1. hexagonal LiO (P6$_3$/mmc), lithium-site nickel (Ni$_{\mathrm{Li}}$) (site 2 of 2), 1 out of 16: DFT-HSE06 (remark: doubtful) computed widest gap near the Fermi level 2.181 eV [expt.: undoped LiO (P63/mmc): optical gap = 3.0 eV (powder, 295 K, UV/Vis diffuse reflectance)]
2. orthorhombic InS: DFT-PBEsol (remark: doubtful: the k-points may have missed a band edge, or a crossing of bands) computed widest gap near the Fermi level 1.064 eV, computed gap between filled and empty levels 1.064 eV [expt.: band gap = 1.9 eV (single crystal, 300 K, optical measurements)]
3. Lu$_2$Ge$_2$O$_7$ (C2/m): DFT-HSE06 computed widest gap near the Fermi level 5.751 eV, computed gap between filled and empty levels 5.751 eV
4. Hf$_3$SiO$_8$ (P$\bar{4}$3m), neutral oxygen monovacancy (V$_{\mathrm{O}}$) (4-fold site), cell size N$_{atoms}$ = 48: r2SCANh computed widest gap near the Fermi level 3.453 eV, computed gap between filled and empty levels 3.453 eV